Computed values

Q: What does revPBE give for galena (PbS) in Fm-3m (-1.2% uniaxial strain along [001]) (remark: doubtful: the differences between the cells may be largely numerical noise or rounding; without LO-TO splitting)?
A: The highest Γ-point phonon frequency is 76 1/cm.
As measured, unstrained PbS (Fm-3m) has a highest zone-centre phonon of 65 cm⁻¹ (at 300 K).

Q: What does SevenNet-0 (machine-learned potential) give for Pb$_{2}$NbZrO$_{6}$ in P4/mmm (remark: without LO-TO splitting)?
A: The highest Γ-point phonon frequency is 592 1/cm.